Ca2Y2S5 (calcium yttrium sulfide) [C2/m, no. 12] by GGA-PBE → volume per atom 26 Å³/atom
NiSe (nickel selenide) [P4/nmm, no. 129] by r2SCAN+rVV10 → volume per atom 18 Å³/atom; vs observed: NiSe (P63/mmc): volume = 15.51 Å³/atom (diffraction)
CrGdTeO6 [P-31c, no. 163] by r2SCAN+U → formation energy -2.4 eV per atom
LiCaP [Pnma] by r²SCAN → volume per atom 19 Å³/atom